Computed values

When monoclinic Co2Mg3O6 (space group C2/m, monoclinic) is calculated with r2SCAN meta-GGA, the theoretical density is 4.74 g/cm³, the ΔE vs. competing phases is 138 meV atom⁻¹ and the cohesion energy is 4.99 eV/atom. We ran TASK on monoclinic HgAg2I2Br2 (space group C2, monoclinic) and found that its computed TASK lowest direct band gap minus fundamental band gap is 0.00 eV. We ran GGA-PBE on β-zirconium monosilicide (space group Cmcm, orthorhombic) and found that its theoretical density is 5.59 g/cm³, its ΔE vs. competing phases is -93 meV atom⁻¹, its cohesion energy is 6.32 eV/atom and its density of states at the Fermi energy is 0.26 per eV per atom. Experimentally, ZrSi (phase not stated) has a density of 5.654 g/cm³ (X-ray). When monoclinic strontium sulfate (space group P21/c, monoclinic) is calculated with r2SCAN+rVV10, the theoretical density is 3.90 g/cm³, the ΔE vs. competing phases is -328 meV atom⁻¹ and the cohesion energy is 5.22 eV/atom. In experiments on SrSO4 (Pnma), the density is 3.96 g/cm³ (288 to 298 K). When LiZr2MoIn2 (space group P4/mmm) is calculated with r2SCAN meta-GGA, the enthalpy of formation is -0.27 eV/atom. We ran GGA-PBEsol on hexagonal IrLi (space group P-6m2, hexagonal) and found that its cell volume per atom is 13.1 Å^3/atom. In experiments on IrLi (P-6m2), the volume is 13.36 Å³/atom (diffraction). We ran r2SCAN meta-GGA on Pt7Sn3Se12 (space group Pm) and found that its cell volume per atom is 24.3 Å^3/atom. We ran HSE06 hybrid DFT on rhombohedral scandium(III) sulfate (space group R-3c, rhombohedral) and found that its computed band gap E_g is 6.60 eV.